{"compound": "InB2N3", "space_group": "Cm", "method": "PET-MAD-S 1.6 (machine-learned potential)", "volume [Å³ per atom]": 10.7}
{"compound": "ordered W0.5Mo0.5O3", "space_group": "No. 31", "method": "rVV10", "volume [Å³ per atom]": 12.9}
{"compound": "zirconium tin oxide (ZrSn3O8)", "space_group": "No. 148", "method": "PET-OMAD-S (machine-learned potential)", "volume [Å³ per atom]": 11.3}
{"compound": "Fe3Cu intermetallic", "space_group": "No. 221", "method": "EAM (force field)", "volume [Å³ per atom]": 12.0}
{"compound": "gamma-InSe", "space_group": "R3m", "method": "PBE+D3(BJ)", "volume [Å³ per atom]": 29.3}
{"compound": "EuAg5 intermetallic", "space_group": "No. 191", "method": "DFT (PBEsol)", "volume [Å³ per atom]": 20.3, "measured": "volume 21.17 Å³/atom (diffraction)"}
{"compound": "rock-salt SrTe", "method": "DFT (PBE)", "volume [Å³ per atom]": 38.0}
{"compound": "barium hafnium lead oxide (Ba2HfPbO6)", "space_group": "No. 123", "method": "MACE-MPA-0 (machine-learned potential)", "volume [Å³ per atom]": 15.6}